Simulation summary

Within AM05, Ba2Au2Sn (Immm) is found to have a density of states within about 0.2 eV of the Fermi level of 0.345 states/eV per atom.
Within LDA+SOC, SiSSe (C2/m) is found to have a calculated band gap of 2.16 eV.
Within SCAN+rVV10, rock-salt ZnO (Fm-3m) (+1.5% uniaxial strain along [001]) is found to have a calculated smallest direct gap of 2.836 eV. In the lab, unstrained ZnO (wurtzite, P63mc) shows a band gap of 3.2 eV.
Within r2SCAN+D3(BJ), α-As2Te3 (-2% equibiaxial strain in (001)) (remark: without LO-TO splitting) is found to have a highest zone-center phonon of 205 cm⁻¹. In the lab, unstrained As2Te3 (alpha, monoclinic, C2/m) shows a highest zone-centre phonon of 200 cm⁻¹ (powder, 300 K, Raman spectroscopy).
Within AM05, TaTiFe4 (F-43m) (in the unit cell of HfTiFe4) is found to have a density of states within about 0.2 eV of the Fermi level of 1.251 states/eV per atom, a spin polarisation near the Fermi level of -29.82 % and a largest spin moment on one atom of 1.634 μB.
Within PBEsol+D3, AuAlS2 (I-42d) is found to have a hole mass (harmonic mean over directions) of 0.556 m_e and a highest zone-centre vibration of the computed cell of 470.3 cm⁻¹.
Within DFT (PBEsol), BaTiP2O8 (P-3m1) is found to have a volume of 13.9 Å³ per atom.
Hf2Te (I4/mmm) (in the unit cell of Ti2Te) was studied in TM, where its density of states within about 0.2 eV of the Fermi level equals 0.618 states/eV per atom and its mean Fermi velocity equals 5.544 10⁵ m/s.